Computed values

With r2SCAN+D3(BJ), we obtain for zirconium trisulfide (ZrS3) (P21/m, monoclinic) (+1.5% uniaxial strain along [010]) a volume per atom of 21.0 Å3/atom.
With BLYP, we obtain for Hf1 N1 W2 (Cmmm, orthorhombic) a volume per atom of 15.3 Å3/atom.
With r²SCAN, we obtain for Al1 As2 Ga3 P2 (Cmm2, orthorhombic) a volume per atom of 21.5 Å3/atom.
With r²SCAN, we obtain for KLuSe2 (P-3m1) a volume per atom of 28.2 Å3/atom.
With HSE, we obtain for As2 Cd1 Li2 Mg1 (P-4m2, tetragonal) a volume per atom of 20.1 Å3/atom.
Experimentally, Pd1 Ti1 (Pm-3m) has a volume of 16.08 Å³/atom (diffraction). With MACE-MPA-0 (machine-learned potential), we obtain for Pd1 Ti1 (P4/mmm, tetragonal) a volume per atom of 15.8 Å3/atom.
With r2SCAN+D3(BJ), we obtain for Bi1 S1 Sb1 Te2 (Cm, monoclinic) (+1% uniaxial strain along [010]) a volume per atom of 31.0 Å3/atom.
Calculations on Bi1 I1 Zn1 (Cmcm, orthorhombic) (-0.8% uniaxial strain along [001]) with rVV10 yield a volume per atom of 36.9 Å3/atom.
Calculations on Co1 Cu2 In1 Sn8 (I4/mmm, tetragonal) with r2SCAN+rVV10 yield a volume per atom of 23.0 Å3/atom.
With SCAN+rVV10, we obtain for Cd1 Mg1 S1 Se1 (Pmc21, orthorhombic) a volume per atom of 25.3 Å3/atom.
With SevenNet-l3i5 (machine-learned potential), we obtain for Bi2 Li1 O6 Ru1 (R3, rhombohedral) (remark: not the ground state) a volume per atom of 13.2 Å3/atom.
With vdW-DF, we obtain for PbWF6 (R-3) a volume per atom of 17.2 Å3/atom.